hexagonal CrSi2, +1.5% uniaxial strain along [11-20]
functional: r²SCAN
remark: without LO-TO splitting
highest zone-center phonon frequency: 491 cm⁻¹
expt.: unstrained CrSi2 (P6422): highest zone-centre phonon = 456 cm⁻¹ (single crystal, 295 K, circularly polarised Raman)

La2NbAsO8 (I-4m2), +2% biaxial strain in the (100) plane
functional: PBEsol
remark: without LO-TO splitting
highest zone-center phonon frequency: 855 cm⁻¹

ZrW2O8 (P-3m1)
functional: HSE06+D3
remark: without LO-TO splitting
highest zone-center phonon frequency: 1072 cm⁻¹
expt.: ZrW2O8 (P213): highest zone-centre phonon = 1030 cm⁻¹ (powder, 298 K, Raman)

Ba4SbTe2Br (I4/mmm)
functional: PBEsol
remark: without LO-TO splitting
highest zone-center phonon frequency: 112 cm⁻¹

LaAuGa6 (P4/mmm), at 20 GPa
functional: HSE12s
remark: without LO-TO splitting
highest zone-center phonon frequency: 326 cm⁻¹

W2AuPd3 (Pmm2), +2.4% uniaxial strain along [001], other dimensions held
functional: r²SCAN
remark: without LO-TO splitting
highest zone-center phonon frequency: 202 cm⁻¹

Ba4PBiO (I4mm), +1.5% shear strain between [100] and [001]
functional: HSE06
remark: without LO-TO splitting
highest zone-center phonon frequency: 285 cm⁻¹

RbHgScF6 (P312), -2.4% uniaxial strain along [11-20]
functional: PBEsol
remark: without LO-TO splitting
highest zone-center phonon frequency: 471 cm⁻¹

InGa5As6 (P31m), -1.5% uniaxial strain along [11-20]
functional: HSE06
remark: without LO-TO splitting
highest zone-center phonon frequency: 276 cm⁻¹

NbNiCu (I4mm)
functional: r²SCAN
remark: without LO-TO splitting
highest zone-center phonon frequency: 257 cm⁻¹

Hf2C (P-31m)
functional: r²SCAN
remark: without LO-TO splitting
highest zone-center phonon frequency: 554 cm⁻¹

ScNi2Pb (Fm-3m)
functional: SevenNet-l3i5 (machine-learned potential)
remark: without LO-TO splitting
highest zone-center phonon frequency: 204 cm⁻¹

Nb2MoO8 (P1), +0.8% biaxial strain in the (001) plane
functional: PBEsol
remark: without LO-TO splitting
highest zone-center phonon frequency: 943 cm⁻¹

Cs2NbOF5 (I4mm)
functional: PBEsol
remark: without LO-TO splitting
highest zone-center phonon frequency: 871 cm⁻¹

CoPb2 (I4/mcm)
functional: HSE06
remark: without LO-TO splitting
highest zone-center phonon frequency: 140 cm⁻¹

Pd7Cd (Fm-3m), +2.4% uniaxial strain along [110]
functional: MACE-MPA-0 (machine-learned potential)
remark: without LO-TO splitting
highest zone-center phonon frequency: 202 cm⁻¹

NbCuAl (P63/mmc)
functional: PBEsol
remark: without LO-TO splitting
highest zone-center phonon frequency: 372 cm⁻¹

LiFeF6 (R-3)
functional: r²SCAN
remark: without LO-TO splitting
highest zone-center phonon frequency: 680 cm⁻¹

WAlO4 (C2/m), +3% shear strain between [100] and [010]
functional: r²SCAN
remark: without LO-TO splitting
highest zone-center phonon frequency: 896 cm⁻¹

Rb4HCl2Br (P2/m), -1% uniaxial strain along [100]
functional: PBEsol
remark: without LO-TO splitting
highest zone-center phonon frequency: 435 cm⁻¹

CdZn3S2Se2 (Cmm2)
functional: r²SCAN
remark: without LO-TO splitting
highest zone-center phonon frequency: 299 cm⁻¹

ordered Mg0.5Hg0.5S0.25Se0.75 (P3m1), -3% biaxial strain in the (10-10) plane
functional: HSE06
remark: without LO-TO splitting
highest zone-center phonon frequency: 358 cm⁻¹

MgGa3O (Pm-3m)
functional: r²SCAN
remark: without LO-TO splitting
highest zone-center phonon frequency: 165 cm⁻¹

Cu7P (Fm-3m)
functional: GFN1-xTB (tight binding)
remark: without LO-TO splitting
highest zone-center phonon frequency: 178 cm⁻¹

Ta3Mo3Al2C4 (P3m1)
functional: PBEsol
remark: without LO-TO splitting
highest zone-center phonon frequency: 660 cm⁻¹

yavapaiite-type SrGeP2O8 (C2/m), -1% uniaxial strain along [010]
functional: r²SCAN
remark: without LO-TO splitting
highest zone-center phonon frequency: 1212 cm⁻¹

β-SeO2 (Pmc21), -1.6% biaxial strain in the (001) plane
functional: PET-OMat-S+D3(BJ) (machine-learned potential)
remark: without LO-TO splitting
highest zone-center phonon frequency: 883 cm⁻¹

α-Sr2VO4, +2% biaxial strain in the (001) plane
functional: r²SCAN
remark: without LO-TO splitting
highest zone-center phonon frequency: 546 cm⁻¹
expt.: unstrained Sr2VO4 (I4/mmm): highest zone-centre phonon = 605 cm⁻¹ (polycrystal, 280 K, Lorentz fit to infrared reflectivity)

BiAsO4 (I4_1/a)
functional: PET-OMAD-S (machine-learned potential)
remark: without LO-TO splitting
highest zone-center phonon frequency: 759 cm⁻¹

CaO, +1.5% uniaxial strain along [110]
functional: PBEsol
remark: without LO-TO splitting
highest zone-center phonon frequency: 283 cm⁻¹
expt.: unstrained CaO (Fm-3m): highest zone-centre phonon = 295 cm⁻¹ (infrared dielectric response)

Ni5Si (Cmmm)
functional: MACE-MPA-0 (machine-learned potential)
remark: without LO-TO splitting
highest zone-center phonon frequency: 286 cm⁻¹

HfSi2C3 (P3m1)
functional: PBEsol
remark: without LO-TO splitting
highest zone-center phonon frequency: 893 cm⁻¹